We ran PBEsol on Cr$_{2}$Hg$_{4}$As$_{3}$I$_{3}$ (#6) (ε$_{biax}$ = +0.75% in the (100) plane) and found that its magnetic moment is 0.66 μ_B/atom. When NiCoCu$_{2}$ (#225) (pressure: 6 GPa) is calculated with PBEsol, the magnetic moment is 0.48 μ_B/atom. When Ga$_{2}$Er (#191) (ε$_{biax}$ = -0.5% in the (10$\bar{1}$0) plane) is calculated with PBEsol, the magnetic moment is 0.83 μ_B/atom. When Ni$_{4}$HCl (#10) is calculated with r2SCAN, the magnetic moment is 0.43 μ_B/atom. We ran PBE on VTiCr$_{4}$C$_{4}$ (#12) (constrained to the Cr$_{4}$HfVC$_{4}$ lattice) and found that its magnetic moment is 0.33 μ_B/atom. We ran PBEsol on Pb2HfRuO6 (I4mm) (on the lattice of Pb2HfZrO6) and found that its magnetic moment is 0.20 μ_B/atom. We ran PBEsol on a two-dimensional crystal of NiO and found that its magnetic moment is 0.53 μ_B/atom. We ran PBEsol on GaMn$_{3}$N (#221) and found that its magnetic moment is 0.56 μ_B/atom. We ran PBE on PdCoSn2Sb4 (C2/m) and found that its magnetic moment is 0.00 μ_B/atom. We ran r2SCAN on SrVGeO5 (C2/c) and found that its magnetic moment is 0.12 μ_B/atom. When BaSrFeBiSe6 (F-43m) (at 1.5 GPa) is calculated with r2SCAN, the magnetic moment is 0.41 μ_B/atom. When ZrFe$_{2}$BaO$_{6}$ (#123) is calculated with PBE (remark: doubtful), the magnetic moment is 0.41 μ_B/atom. We ran r2SCAN on Na2IrO3 (C2/m) and found that its magnetic moment is 0.17 μ_B/atom. When CuCo (#156) (constrained to the CoAl lattice) is calculated with PBEsol, the magnetic moment is 0.86 μ_B/atom. We ran PBE on Zn$_{4}$Mn$_{3}$Mo (#123) and found that its magnetic moment is 1.15 μ_B/atom. When Sr2NiNbO6 (Fm-3m) is calculated with r2SCAN, the magnetic moment is 0.10 μ_B/atom. When PtCo$_{4}$Fe$_{3}$ (#65) (ε = +2.4% along [001], all other strain components zero) is calculated with AM05, the magnetic moment is 1.91 μ_B/atom. When NiPS$_{3}$ (#12) (under uniaxial strain of -0.5% in the [100] direction) is calculated with PBE+D3(BJ), the magnetic moment is 0.00 μ_B/atom. We ran HSE06 on V$_{2}$MnCrO$_{7}$ (#5) and found that its magnetic moment is 0.82 μ_B/atom. We ran LDA on FeRu (#166) (remark: not the ground state) and found that its magnetic moment is 0.65 μ_B/atom. We ran PBE+U on AgNiVO4 (Pnma) and found that its magnetic moment is 0.00 μ_B/atom. When NbFePb$_{2}$O$_{6}$ (#25) (ferromagnetic configuration) is calculated with HSEsol, the magnetic moment is 0.50 μ_B/atom. When VTi$_{2}$HfO$_{8}$ (#35) is calculated with revPBE, the magnetic moment is 0.08 μ_B/atom. When YbMn2Sb2 (P-3m1) (-3% biaxial strain in the (0001) plane) is calculated with WC, the magnetic moment is 0.00 μ_B/atom. When Al$_{2}$FeLa$_{3}$O$_{9}$ (#164) (under +3.6% shear between [1$\bar{1}$00] and [11$\bar{2}$0]) is calculated with PBE (remark: doubtful), the magnetic moment is 0.33 μ_B/atom. We ran PBE on Al$_{3}$Zn$_{9}$V$_{2}$ (#164) and found that its magnetic moment is 0.00 μ_B/atom. When CrNbN$_{2}$ (#156) (constrained to the NbVN$_{2}$ lattice) is calculated with PBEsol, the magnetic moment is 0.31 μ_B/atom. We ran WC on SnAgCoMn (#216) (under uniaxial strain of +1.6% in the [111] direction) and found that its magnetic moment is 1.04 μ_B/atom. We ran r2SCAN on Sn$_{2}$Co$_{3}$S$_{2}$ (#166) (ferromagnetic configuration) and found that its magnetic moment is 0.14 μ_B/atom. Measurements on Sn2Co3S2 (R-3m) find a saturation moment per atom of 0.1412 μB (single crystal, 50 K, saturation magnetisation from M-H loop). When Zn$_{2}$Mn$_{6}$BN (#123) is calculated with AM05, the magnetic moment is 1.40 μ_B/atom. We ran PBE on Co$_{3}$Nb$_{3}$Ge$_{2}$Si (#189) (remark: doubtful) and found that its magnetic moment is 0.18 μ_B/atom. We ran PBE on Mg5Fe2Ge5 (Cmcm) and found that its magnetic moment is 0.29 μ_B/atom.